Ni2AgCuIn2 (P3m1) by vdW-DF (remark: doubtful: it includes the strain energy of another functional's geometry) → formation energy 0.19 eV/atom
tetragonal MnCo3Pt2Ni2 (P-4m2, No. 115) by r2SCAN meta-GGA → formation energy -0.20 eV/atom
orthorhombic Co2Ag3Ru3 (Amm2, No. 38) by HSE06 hybrid DFT (remark: doubtful: it includes the strain energy of another functional's geometry) → formation energy 0.40 eV/atom
trigonal Pt2PdSe6 (P-31m, No. 162), ordering with P-31m symmetry, 33% of pairs unlike by rVV10 → formation energy -0.32 eV/atom
tetragonal Cs2In2Bi2S (I4/mmm, No. 139) by GGA-PBEsol → formation energy -0.36 eV/atom
cubic Ga4As3N (Pm-3m, No. 221) by GGA-PBEsol → formation energy 0.26 eV/atom
monoclinic SnGe5 (P21/m, No. 11) by r2SCAN meta-GGA → formation energy 0.04 eV/atom
cubic WTlCl6 (F-43m, No. 216) by vdW-DF3-opt1 → formation energy -1.09 eV/atom
tetragonal BaIn2Te4 (I422, No. 97) by SCAN (remark: doubtful: it includes the strain energy of another functional's geometry) → formation energy -0.89 eV/atom
hexagonal ScPd6In2 (P-62m, No. 189) by HSE06 hybrid DFT → formation energy -0.77 eV/atom
Hf3ZrS8 (R-3m) by PET-OMat-S (machine-learned potential) (remark: doubtful: it includes the strain energy of another functional's geometry) → formation energy -1.57 eV/atom
cubic BaBi2 (Fd-3m, No. 227) by MACE-MPA-0 (machine-learned potential) → formation energy -0.59 eV/atom
alpha-Li3N by WC → formation energy -0.37 eV/atom [measured: formation enthalpy -39.42 kcal/mol, or -0.4274 eV/atom (298.15 K, weighted mean of two determinations, solution calorimetry)]
Zr3N (P6322) by GGA-PBEsol → formation energy -1.03 eV/atom
BaCrSe3 (Pm-3m) by GGA-PBEsol (remark: not the ground state) → formation energy -0.93 eV/atom
orthorhombic Mg5Pt3 (Cmmm, No. 65) by DFT-LDA (remark: doubtful: it includes the strain energy of another functional's geometry) → formation energy -0.67 eV/atom
CaLaIrPt (Amm2) by r2SCAN meta-GGA (remark: doubtful: it includes the strain energy of another functional's geometry) → formation energy -0.81 eV/atom
PdSi2 (Fm-3m) by GGA-PBEsol → formation energy -0.29 eV/atom
VCu3 (P63/mmc) by r2SCAN meta-GGA (remark: not the ground state) → formation energy 0.16 eV/atom
monoclinic MnNi8Cu2 (C2/m, No. 12) by HSE06 hybrid DFT (remark: doubtful: it includes the strain energy of another functional's geometry) → formation energy -0.07 eV/atom
rhombohedral Zn3CrO6 (R3, No. 146) by RPA@r2SCAN → formation energy -1.58 eV/atom
hexagonal LaAu (P63/mmc, No. 194) by r2SCAN meta-GGA → formation energy -0.78 eV/atom
monoclinic Ba2Zn2In (C2/c, No. 15) by r2SCAN meta-GGA → formation energy -0.33 eV/atom
tetragonal Ta3Mo5 (P4/mmm, No. 123) by HSE06 hybrid DFT → formation energy -0.21 eV/atom
orthorhombic Tl3NbP2Cl2 (Fmm2, No. 42) by MS2 (remark: doubtful: it includes the strain energy of another functional's geometry) → formation energy -0.32 eV/atom
Cs3NbO8 (I-42m) by r2SCAN meta-GGA → formation energy -1.54 eV/atom
tetragonal Ta2Sn (I4/mmm, No. 139) by r2SCAN+SOC → formation energy -0.04 eV/atom
trigonal MoSe2 (P-3m1, No. 164) by PET-OMAD-S (machine-learned potential) (remark: doubtful: it includes the strain energy of another functional's geometry) → formation energy -0.49 eV/atom [measured: MoSe2 (P63/mmc): formation enthalpy -234.2 kJ/mol, or -0.8091 eV/atom (powder, 298.15 K, fluorine-combustion calorimetry)]
monoclinic ZnAlGaSe2Te2 (C2, No. 5) by GGA-PBEsol → formation energy -0.52 eV/atom
tetragonal FeMoS4Cl (P4/nmm, No. 129) by HSE06 hybrid DFT (remark: doubtful: it includes the strain energy of another functional's geometry) → formation energy -0.31 eV/atom
tetragonal Nb3Pt2 (I4/mmm, No. 139) by DFT-LDA (remark: doubtful: it includes the strain energy of another functional's geometry) → formation energy -0.42 eV/atom
orthorhombic WCo5 (Cmmm, No. 65) by r2SCAN meta-GGA → formation energy 0.14 eV/atom